DFT results

When rhombohedral S1 Sb4 Y5 in R$\bar{3}$m is calculated with r²SCAN, the cell volume per atom is 28.1 A^3/atom.

Measurements on C2 Cu1 K2 O6 (Fdd2) find a volume of 14.11 Å³/atom (diffraction). When orthorhombic C2 Cu1 K2 O6 in Fdd2 is calculated with r2SCAN+U, the cell volume per atom is 14.0 A^3/atom.

In experiments on Ca2 O4 Ru1 (Pbca), the volume is 12.69 Å³/atom (diffraction). We ran r²SCAN on monoclinic Ca2 O4 Ru1 in P2$_{1}$/c and found that its cell volume per atom is 12.6 A^3/atom.

In experiments on NbON (P21/c), the volume is 10.65 Å³/atom (diffraction). We ran r²SCAN on baddeleyite-type NbON and found that its cell volume per atom is 10.7 A^3/atom.

We ran r²SCAN on Mg5(AsO4)3F in P63/m and found that its cell volume per atom is 11.3 A^3/atom.

In the lab, Sm2MnTiO6 (P21/c) shows a volume of 12.14 Å³/atom (diffraction). When Sm2MnTiO6 in P21/c is calculated with r2SCAN+U, the cell volume per atom is 12.2 A^3/atom.

When hexagonal Bi3 O1 Se3 in P6$_{3}$/m is calculated with r2SCAN+rVV10, the cell volume per atom is 28.0 A^3/atom.

Experiment gives Bi4Te3 (R-3m) a volume of 34.22 Å³/atom (diffraction). When pilsenite (Bi4Te3) in R-3m is calculated with GGA-PBEsol, the cell volume per atom is 33.5 A^3/atom.

Experiment gives TiNBr (Pmmn) a volume of 18.26 Å³/atom (diffraction). When α-TiNBr in Pmmn is calculated with optB86b-vdW, the cell volume per atom is 18.3 A^3/atom.

We ran r²SCAN on orthorhombic O4 Pb1 Tl2 in Pnma and found that its cell volume per atom is 14.9 A^3/atom.

We ran r2SCANh on rhombohedral Li7 O6 Ta1 in R3 and found that its cell volume per atom is 9.1 A^3/atom.

When tetragonal Pd2 Ti3 in P4/mmm is calculated with GGA-PBEsol, the cell volume per atom is 15.3 A^3/atom.